First-principles data

| Formula | Symmetry | System | Theory | Remark | Result | lab value |
|---|---|---|---|---|---|---|
| Ru3Co2 | I4/mmm | +2.4% uniaxial strain along [001] | DFT-PBEsol | - | electronic DOS in a window of about ±0.2 eV centered on the Fermi energy 1.312 states/eV per atom; spin polarization around the Fermi energy -7.38 %; maximum site-projected spin moment 1.197 μB; magneto-crystalline anisotropy energy per atom (positive values indicate an easy axis) -0.008 meV atom⁻¹; Ku -0.104 MJ/m³; orbital contribution to the magnetic moment of the most magnetic element 0.050 μB | - |
| MgP2O6 | P-31m | - | MACE-MPA-0 (machine-learned potential) | - | elastic modulus C44 61.11 GPa; isotropic Poisson ratio (VRH) 0.236; vL (polycrystal) 8.934 km/s; polycrystalline shear wave velocity 5.249 km/s; Debye temperature (elastic) 837.2 K | - |
| Si2H2Cl4 | P21/c | +1.5% uniaxial strain along [001] | DFT (LDA) | doubtful | hole eff. mass (directional harmonic avg.) 6.927 m₀ | - |
| CoNi₅O₈ | F-43m | - | DFT-PBEsol | doubtful | electronic DOS in a window of about ±0.4 eV centered on the Fermi energy 0.472 states/eV per atom; spin polarization around the Fermi energy -77.09 %; maximum site-projected spin moment 2.234 μB | - |
| U₂NiAgSn₂ | P-6m2 | - | PET-OMat-S (machine-learned potential) | - | K0 93 GPa | - |
| BaPd₂Ga | R-3m | biaxially strained by -1.5% in the (0001) plane | PBEsol+DMFT | - | theoretical E_gap 0.00 eV | - |
| Ca₂Ni₂O₅ | P4/mmm | biaxially strained by +1.2% in the (110) plane | DFT-PBEsol | - | theoretical E_gap 0.00 eV | - |
| Sr₄PbSnS₆ | C2/m | - | DFT-r2SCAN | - | density 4.436 g cm⁻³; mean nearest-neighbor separation 2.987 Å; unit-cell parameter a 7.347 Å; lattice parameter b 12.77 Å; lattice parameter c 7.347 Å; conventional unit cell angle β 109.3 degrees | - |
| HgZn3S3Te | R3m | +1.6% biaxial strain in the (0001) plane, other dimensions held | DFT-HSE06 | - | theoretical E_gap 0.00 eV | - |
| Pt₆Cu₈SnPb | P-1 | biaxially strained by -0.5% in the (001) plane | DFT-HSE06 | - | electronic DOS in a window of about ±0.4 eV centered on the Fermi energy 0.234 states/eV per atom | - |
| Pt6InGe | Fmmm | - | BEEF-vdW | - | average volume per atom 16.5 A^3/atom | - |
| YInCl₆ | C2/c | - | rev-vdW-DF2 | - | average electron effective mass 0.88 m₀ | - |
| CdPbTeO₆ | P312 | - | DFT-PBEsol | - | average volume per atom 12.9 A^3/atom | - |
| WCo₂ | C2/m | under 3 GPa | HISS | - | theoretical E_gap 0.00 eV | - |
| ilmenite-type calcium stannate | - | - | DFT-HSE06 | - | unit-cell parameter a 5.500 Å; lattice parameter c 15.36 Å; density 5.120 g cm⁻³; mean nearest-neighbor separation 2.101 Å; distance from calcium to the closest atom in its first coordination shell 2.295 Å; longest center-to-vertex distance in the Ca coordination polyhedron 2.469 Å | a = 5.487, c = 15.287 Å (diffraction); CaSnO3 (perovskite type, Pnma): density 5.572 g/cm³ (X-ray cell volume) |
| Nb₄VC₄ | I4/m | - | MACE-MPA-0 (machine-learned potential) | - | average volume per atom 12.0 A^3/atom | - |